Computed values

HSE06 hybrid DFT predicts that Cu3P2O8 in P2_1/c, monoclinic has a volume of 10.6 Å^3/atom. In experiments on Cu3P2O8 (P-1), the volume is 10.82 Å³/atom (diffraction).

r2SCAN+rVV10 predicts that AlBSF4 in P-1, triclinic has a volume of 14.5 Å^3/atom.